Computed values

We ran DFT-r2SCAN on tetragonal CaPd2In7(100) surface in I4/mmm (9.2 Å film) and found that its calculated band gap is 0.00 eV.
We ran DFT-HSE06 on tetragonal ZrRu2Si2 in I4/mmm and found that its calculated band gap is 0.00 eV.
We ran HSE12s on the (100) surface of Cu2CdGeS4 in I-42m (13.6 Å film) and found that its calculated band gap is 1.59 eV. Measurements on bulk Cu2CdGeS4 (wurtz-stannite, Pmn21) find a band gap of 2.0 eV (300 K, average or recommended value).
When tetragonal BaZn2Sb2(100) surface in P4/nmm (10.1 Å film) is calculated with DFT-HSE06, the calculated band gap is 0.00 eV.
We ran HISS on tetragonal ScV4Ru5(110) surface in P4/mmm (4.2 Å film) and found that its calculated band gap is 0.00 eV.
We ran HSEsol on SbTaO4 in Cmc21 and found that its calculated band gap is 3.73 eV. As measured, SbTaO4 (Pna21) has a band gap of 3.7 eV (powder, diffuse reflectance).
When cubic Ag(311) surface in Fm-3m (8.6 Å film) is calculated with DFT-HSE06, the calculated band gap is 0.00 eV. In experiments on bulk Ag (Fm-3m), the band gap is 0 eV (a metal, no gap).
We ran PBEsol+SOC on orthorhombic VCo5(010) surface in Cmmm (10.5 Å film) (remark: doubtful) and found that its calculated band gap is 0.00 eV.